First-principles data

PBEsol predicts that zinc-blende cadmium selenide has a lattice constant a of 6.090 Å, a mass density of 5.629 g/cm^3, an average nearest-neighbour interatomic distance of 2.637 Å, a shortest Se nearest-neighbour distance of 2.637 Å and a maximum first-shell bond length around selenium of 2.637 Å. Experimentally, it has a = 6.05 Å (cubic, 300 K) and a density of 5.67 g/cm³ (zincblende).
PBEsol gives AgCuMn2P2 (Pmm2) a net spin moment of 0.0 Bohr magnetons per atom.
PBE gives rock-salt chromium nitride (remark: not the ground state) a bulk modulus B of 206 GPa. In the lab, CrN (Fm-3m) shows a bulk modulus of 257 GPa (powder, 300 K, synchrotron X-ray diffraction in a large-volume press).
WC predicts that Ge5As3 (P4/mmm) (P4/mmm ordering, 42% unlike pairs) (remark: doubtful) has a D(E) averaged from about 0.2 eV below to about 0.2 eV above EF of 0.540 states/eV per atom.